When Sc4In2O9 [Cm] is calculated with SevenNet-0 (machine-learned potential), the average volume per atom is 11.9 A^3/atom.
We ran EAM (force field) on CuAu [C2/m] and found that its average volume per atom is 14.6 A^3/atom. In experiments on CuAu (P4/mmm), the volume is 14.39 Å³/atom (diffraction).
When PdNiSi2 [P21/m] is calculated with DFT-PBE, the average volume per atom is 13.7 A^3/atom.
We ran GFN1-xTB (tight binding) on Bi8Te5Se [P2/m] and found that its average volume per atom is 30.7 A^3/atom.